tetragonal lead(II) titanate (P4mm); rev-vdW-DF2; lattice constant a: 3.901 angstrom; mass per unit volume: 7.861 g cm⁻³; avg. NN distance rNN: 2.013 angstrom; vs observed: a = 3.895, c = 4.171 Å (90 K, diffraction), density = 7.82 g/cm³ (macedonite, tetragonal, natural mineral)